Computed values

[r2SCAN+rVV10] Ba₂CuZrSe₅ (Cmc2₁): formation enthalpy = -1.62 eV/atom
[r2SCAN meta-GGA] Ba8Ag2Au3 (Cmmm): reflectance at 450 nm = 17 %, reflectance at 550 nm = 36 %, reflectance at 633 nm = 58 %, reflectance at 650 nm = 62 %
[r2SCAN meta-GGA] Mg3Rh4Zn (R-3m): formation enthalpy = -0.46 eV/atom
[r2SCAN meta-GGA] Ag₅Ga₂ (C2/c): plasma frequency = 6.32 eV, RMS Fermi velocity = 9.94 ×10⁵ m/s, electrical resistivity times electron MFP = 12.8 ×10⁻¹⁶ Ω m², lowest free-carrier plasma energy = 6.02 eV, max. plasma freq. = 6.67 eV, product of resistivity and electron mean free path along the most favourable axis = 11.6 ×10⁻¹⁶ Ω m²
[r2SCAN meta-GGA] MnCoGe (P-62m): net magnetization = 1.56 Bohr magnetons per atom [experiment: MnCoGe (orthorhombic TiNiSi-type, Pnma): saturation moment per atom = 1.287 μB (literature measurement)]
[r2SCAN+U+rVV10 shifted to the HSE06 gap] YCrCl6 (C2): zero-frequency electronic refractive index = 1.84, electronic contribution to the dielectric constant = 3.37, refractive index at a wavelength of 589 nm = 1.88, static electronic birefringence = 0.040, birefringence at 589 nm = 0.045, Abbe number V_d = 28
[r2SCAN+U] CrF₃ (Fd-3m): shortest Cr–F distance = 1.91 angstrom
[r2SCAN meta-GGA] NiPd₂B (Pmma): size of the B NMR quadrupolar coupling C_Q = 0.487 MHz, highest-frequency B NQR line = 0.272 MHz
[r2SCAN+rVV10] Y₆Pt₂Te₃Se (C2/m): CIELAB lightness = 60, CIELAB a* = -2, b* = -7, C* value in CIELAB color space = 7
[r2SCAN meta-GGA] GdNiAl₄ (Cmcm): net magnetization = 0.00 Bohr magnetons per atom
[r2SCAN meta-GGA] CsMg₄Pb₂ (R-3m): shortest Mg–Pb distance = 2.98 angstrom, shortest Cs–Pb distance = 4.04 angstrom
[r2SCAN meta-GGA] Na₂LiScCl₆ (R3): cell volume per atom = 23.0 Å³/atom
[r2SCAN meta-GGA] Rh₄CuAl₅ (P4/mmm): average atomic basin volume of rhodium from Bader analysis = 21.7 Å^3, average atomic basin volume of copper from Bader analysis = 17.3 Å^3, average atomic basin volume of aluminum from Bader analysis = 5.5 Å^3
[r2SCAN meta-GGA] Ca₂NiZn₃Ga₄ (P-4m2): average atomic basin volume of calcium from Bader analysis = 14.2 Å^3, average atomic basin volume of nickel from Bader analysis = 17.4 Å^3, average atomic basin volume of zinc from Bader analysis = 18.5 Å^3, average atomic basin volume of gallium from Bader analysis = 20.2 Å^3
[r2SCAN meta-GGA] Sr₂Au₄InSn₃ (P-4m2): Sr-4d N(E_F) per eV per Sr atom = 0.40, Au-5d N(E_F) per eV per Au atom = 0.10, In-5s N(E_F) per eV per In atom = 0.11, In-5p N(E_F) per eV per In atom = 0.42, Sn-5s N(E_F) per eV per Sn atom = 0.054, Sn-5p N(E_F) per eV per Sn atom = 0.50
[r2SCAN meta-GGA] Ni₄Pt₄Cu₅ (I4/m): net magnetization = 0.31 Bohr magnetons per atom